Calculated properties

cubic PbTe (lead(II) telluride) in #225 | PET-OMat-S (machine-learned potential) | volume: 35 Å³ per atom [observed: volume 33.60 Å³/atom (diffraction)]
Ga4As3P in P-43m | MACE-MPA-0 (machine-learned potential) | volume: 23 Å³ per atom
1T-tin(IV) selenide | DFT-LDA | volume: 25 Å³ per atom [observed: volume 25.73 Å³/atom (diffraction)]
monoclinic GaAlS3 in #12 | CHGNet 0.3.0 (machine-learned potential) | volume: 19 Å³ per atom
thiospinel iron thioindate | MACE-MPA-0 (machine-learned potential) | volume: 22 Å³ per atom
tetragonal AuZr2 in #139 | SevenNet-l3i5 (machine-learned potential) | volume: 21 Å³ per atom [observed: volume 20.52 Å³/atom (diffraction)]
hexagonal ZrRuV in #189 | r²SCAN | volume: 17 Å³ per atom
ZrO2 in Pca21 | MACE-MPA-0 (machine-learned potential) | volume: 12 Å³ per atom [observed: volume 11.28 Å³/atom (diffraction)]